DFT results

With hybrid DFT (HSE06), we obtain for CaSr5O6 (space group C2/m, #12) ((010) plane strained biaxially by -1%) an a of 6.194 Å, a cell length b of 10.91 Å, a lattice constant c of 6.191 Å, a calculated density of 4.834 g/cm3, a mean nearest-neighbor separation of 2.498 Å and a shortest bond length from O to its first coordination sphere of 2.457 Å. With r²SCAN+D3(BJ), we obtain for 3R-tantalum(IV) selenide (8 GPa) an a of 3.363 Å, a lattice constant c of 17.94 Å, a calculated density of 9.608 g/cm3, a mean nearest-neighbor separation of 2.555 Å, a shortest bond length from Ta to its first coordination sphere of 2.553 Å and a first-shell Ta bond distance (max.) of 2.559 Å. When TaSe2 (3R, R3m) at ambient pressure is measured, a = 3.437 Å and the density is 8.6 g/cm³. Calculations on MnCo2B4 (space group Immm) (spins up-up-down-down) with DFT-PBEsol yield an a of 2.899 Å, a cell length b of 2.950 Å, a lattice constant c of 12.21 Å, a calculated density of 6.870 g/cm3 and a mean nearest-neighbor separation of 1.886 Å. Calculations on AlGa2In3P6 (space group Pm, #6) with DFT (r2SCAN) yield an a of 5.685 Å, a cell length b of 4.005 Å, a lattice constant c of 12.05 Å, a calculated density of 4.216 g/cm3, a mean nearest-neighbor separation of 2.408 Å and a cell angle beta (conventional cell) of 90.03 °. With DFT (r2SCAN), we obtain for Al6Ag2NiMo (space group Amm2, #38) (9 GPa) an a of 4.378 Å, a cell length b of 4.352 Å, a lattice constant c of 14.70 Å, a calculated density of 6.311 g/cm3, a mean nearest-neighbor separation of 2.549 Å and a shortest bond length from Ni to its first coordination sphere of 2.428 Å. Calculations on Ti2PbBaO6 (space group Amm2, #38) (5 GPa) with DFT-PBEsol yield an a of 7.801 Å, a cell length b of 5.551 Å, a lattice constant c of 5.572 Å, a calculated density of 7.382 g/cm3, a mean nearest-neighbor separation of 2.043 Å and a shortest bond length from Ti to its first coordination sphere of 1.877 Å. Calculations on NbSi (space group Cmmm, #65) with DFT (r2SCAN) yield an a of 3.559 Å, a cell length b of 4.681 Å, a lattice constant c of 3.764 Å, a calculated density of 6.407 g/cm3, a mean nearest-neighbor separation of 2.590 Å and a minimum distance from Nb to any other atom of 2.590 Å. Calculations on Cr4W4Ta (space group I4/mmm, #139) ((001) plane strained biaxially by -1%) with DFT (r2SCAN) yield an a of 9.060 Å, a lattice constant c of 3.078 Å, a calculated density of 14.78 g/cm3, a mean nearest-neighbor separation of 2.590 Å, a shortest bond length from Ta to its first coordination sphere of 2.669 Å and a first-shell Ta bond distance (max.) of 3.078 Å. With DFT (r2SCAN), we obtain for Ni5Si (space group Cmmm, #65) (ferromagnetic (100) sheets with alternating magnetization) an a of 3.480 Å, a cell length b of 10.21 Å, a lattice constant c of 3.518 Å, a calculated density of 8.542 g/cm3 and a mean nearest-neighbor separation of 2.416 Å. Calculations on Zn3Hg2MgTe6 (space group Pmm2, #25) (4 GPa) with hybrid DFT (HSE06) yield an a of 4.360 Å, a cell length b of 4.368 Å, a lattice constant c of 18.55 Å, a calculated density of 6.519 g/cm3, a mean nearest-neighbor separation of 2.650 Å and a shortest bond length from Te to its first coordination sphere of 2.608 Å. Calculations on VZnO3 (space group C2/c, #15) (FM spin arrangement) with DFT (r2SCAN) yield an a of 9.763 Å, a cell length b of 8.646 Å, a lattice constant c of 5.120 Å, a calculated density of 5.083 g/cm3, a mean nearest-neighbor separation of 1.869 Å and a cell angle beta (conventional cell) of 96.43 °. With hybrid DFT (HSE06), we obtain for Ba3SSe2 (space group P-3m1) (+1% biaxial strain in the (11-20) plane) an a of 4.659 Å, a lattice constant c of 11.47 Å, a calculated density of 4.675 g/cm3, a mean nearest-neighbor separation of 3.270 Å, a shortest bond length from Se to its first coordination sphere of 3.306 Å and a first-shell Se bond distance (max.) of 3.331 Å. Calculations on PbMg3SrN4 (space group Cm, #8) with DFT (r2SCAN) yield an a of 12.15 Å, a cell length b of 3.498 Å, a lattice constant c of 8.604 Å, a calculated density of 5.342 g/cm3, a mean nearest-neighbor separation of 2.150 Å and a cell angle beta (conventional cell) of 133.9 °. Calculations on CoMoGe (space group Pnma, #62) (6 GPa) with DFT (r2SCAN) yield an a of 6.053 Å, a cell length b of 3.679 Å, a lattice constant c of 6.942 Å, a calculated density of 9.775 g/cm3, a mean nearest-neighbor separation of 2.375 Å and a shortest bond length from Mo to its first coordination sphere of 2.548 Å. Calculations on K2Li4SbAs (space group Pmm2) (+1.5% biaxial strain in the (001) plane) with DFT (r2SCAN) yield an a of 4.663 Å, a cell length b of 7.000 Å, a lattice constant c of 6.325 Å, a calculated density of 2.434 g/cm3, a mean nearest-neighbor separation of 2.804 Å and a shortest bond length from K to its first coordination sphere of 3.357 Å. Calculations on V5Si (space group Cmmm) (+2% biaxial strain in the (001) plane) with DFT (r2SCAN) yield an a of 4.160 Å, a cell length b of 12.53 Å, a lattice constant c of 3.060 Å, a calculated density of 5.886 g/cm3, a mean nearest-neighbor separation of 2.554 Å and a shortest bond length from Si to its first coordination sphere of 2.582 Å. With DFT (r2SCAN), we obtain for MnBaCO3F2 (space group P6_3/m, #176) (FM spin arrangement) an a of 4.915 Å, a lattice constant c of 9.832 Å, a calculated density of 4.687 g/cm3 and a mean nearest-neighbor separation of 1.766 Å. Experimentally, MnBaCO3F2 (P63/m) has a = 4.912, c = 9.919 Å (diffraction). Calculations on Ga3NbTi4 (space group I4/mmm, #139) with DFT (r2SCAN) yield an a of 4.409 Å, a lattice constant c of 13.14 Å, a calculated density of 6.417 g/cm3 and a mean nearest-neighbor separation of 2.710 Å. With hybrid DFT (HSE06), we obtain for Mg2HgCdTe4 (space group P3m1) an a of 4.610 Å, a lattice constant c of 15.02 Å, a calculated density of 5.240 g/cm3 and a mean nearest-neighbor separation of 2.812 Å. With DFT (r2SCAN), we obtain for IrPd3Ge4 (space group Pm) an a of 5.717 Å, a cell length b of 3.568 Å, a lattice constant c of 6.264 Å, a calculated density of 10.42 g/cm3, a mean nearest-neighbor separation of 2.475 Å and a cell angle beta (conventional cell) of 90.21 °. Calculations on layered hexagonal MoMgN2 with DFT-PBEsol yield an a of 2.899 Å, a lattice constant c of 10.51 Å, a calculated density of 6.440 g/cm3, a mean nearest-neighbor separation of 2.118 Å, a shortest bond length from Mo to its first coordination sphere of 2.108 Å and a first-shell Mo bond distance (max.) of 2.108 Å. Measurements on it find a = 2.924 Å (powder XRD). Calculations on bismuth(III) fluoride (space group Fm-3m, #225) with DFT (r2SCAN) yield an a of 5.709 Å, a calculated density of 9.494 g/cm3 and a mean nearest-neighbor separation of 2.472 Å. In experiments on it, a = 5.865 Å (D0_3 (BiF3 type)) and the density is 8.3 g/cm³ (cubic, 298 K). Calculations on Nb3Mo2Ru (space group Cmmm) with DFT (r2SCAN) yield an a of 4.520 Å, a cell length b of 13.59 Å, a lattice constant c of 6.403 Å, a calculated density of 9.653 g/cm3 and a mean nearest-neighbor separation of 2.763 Å. With HSE06+D3, we obtain for Te2Se (space group P6_3mc, #186) an a of 4.040 Å, a lattice constant c of 12.80 Å, a calculated density of 6.135 g/cm3, a mean nearest-neighbor separation of 2.871 Å, a shortest bond length from Se to its first coordination sphere of 2.818 Å and a first-shell Se bond distance (max.) of 2.818 Å.